AgTl3As2Se2 (space group P-4m2, no. 115) by PBEsol0 (remark: doubtful: the run may have ended in a false, metastable or unconverged electronic or spin state) -> theoretical VBM–CBM gap 0.66 eV
KRhS2 (space group R-3m) by HSE06 -> theoretical VBM–CBM gap 2.16 eV
Cs3TlCl4 (space group I4/mmm) by LDA -> theoretical VBM–CBM gap 3.80 eV
CdZnHg2STe3 (space group Amm2) by GW (G₀W₀@r2SCAN) -> theoretical VBM–CBM gap 0.54 eV
In2Ga3AlAs6 (space group P-4m2) by DD-RSH-CAM -> theoretical VBM–CBM gap 1.05 eV
BaAl2S4 (space group I422, no. 97) by HSE06 -> theoretical VBM–CBM gap 4.85 eV; vs expt.: BaAl2S4 (cubic, Pa-3): band gap = 4.1 eV
ordered HgSe0.75Te0.25 (space group P3m1, no. 156), cell parameters taken from Cd4Se3Te by PBEsol+D3(BJ) -> theoretical VBM–CBM gap 0.00 eV
Cd3Sc3As3SeS2 (space group Cm, no. 8) by HSE06 -> theoretical VBM–CBM gap 2.32 eV
CrAs2 (space group C2/m), +3% uniaxial strain along [001] by HSE06 -> theoretical VBM–CBM gap 0.00 eV
Sc2Zr2Ag (space group I4/mmm) by HSE03 -> theoretical VBM–CBM gap 0.00 eV
Ti4GePN2 (space group P-6m2) by HISS -> theoretical VBM–CBM gap 0.00 eV
Sr3Ga3Ge2SbO14 (space group P321, no. 150) by evGW@r2SCAN -> theoretical VBM–CBM gap 6.24 eV
PtNb2S4Se2 (space group C2/m, no. 12) by r2SCAN+D3(BJ) -> theoretical VBM–CBM gap 0.00 eV
In3Ga2N4As (space group R3m), +0.75% uniaxial strain along [0001] by HSE06 -> theoretical VBM–CBM gap 0.00 eV
NaAg2PoF (space group P4/mmm, no. 123) by HISS -> theoretical VBM–CBM gap 0.00 eV
1T-HfSe2, ε = -1.5% along [11-20], all other strain components zero by HSE06+D3(BJ) -> theoretical VBM–CBM gap 0.95 eV; vs expt.: unstrained HfSe2 (P-3m1): band gap = 1.1 eV
ZrAgAu (space group I4mm, no. 107) by BEEF-vdW -> theoretical VBM–CBM gap 0.00 eV
Ba3Hf2SnO9 (space group P-3m1, no. 164), cell parameters taken from Ba3Ti2SnO9 by r2SCAN+D3(BJ)-ATM -> theoretical VBM–CBM gap 5.21 eV
CuIn2SnBi (space group P3m1, no. 156) by SG4 -> theoretical VBM–CBM gap 0.00 eV
ScRh2Ag (space group P4/mmm, no. 123) by BEEF-vdW -> theoretical VBM–CBM gap 0.00 eV
AgAuInBS4 (space group I-4, no. 82) by PBEsol -> theoretical VBM–CBM gap 0.53 eV
Pt5Au (space group P4/mmm) by r²SCAN -> theoretical VBM–CBM gap 0.00 eV
NiPbO3 (space group R3c, no. 161) by PBEsol (remark: doubtful: the cells may be in different spin or electronic states, so their differences needn't come from the stated change) -> theoretical VBM–CBM gap 0.00 eV
ScSi2 (space group I41/amd, no. 141), cell parameters taken from YSi2 by WC -> theoretical VBM–CBM gap 0.00 eV
Y3LuO8 (space group Cm, no. 8) by PBEsol0+SOC -> theoretical VBM–CBM gap 6.45 eV
NiSc2O (space group R3m, no. 160) by HSE06 -> theoretical VBM–CBM gap 0.00 eV
ordered Sn0.5Ge0.5 (space group F-43m, no. 216), external pressure of 1.5 GPa by TM -> theoretical VBM–CBM gap 0.00 eV
ordered ZnTe0.75Se0.25 (space group Cm, no. 8) by HSE06 -> theoretical VBM–CBM gap 1.96 eV
YZnSbO (space group P4/nmm, no. 129) by r²SCAN -> theoretical VBM–CBM gap 0.47 eV
CdGa4Bi4Se (space group R3m) by HSE06 -> theoretical VBM–CBM gap 0.00 eV
YSi2NbO8 (space group I-4m2) by DD-r2SCANH -> theoretical VBM–CBM gap 5.03 eV
ordered YTe0.25Se0.75At (space group Cm, no. 8) by SCAN+rVV10 -> theoretical VBM–CBM gap 2.04 eV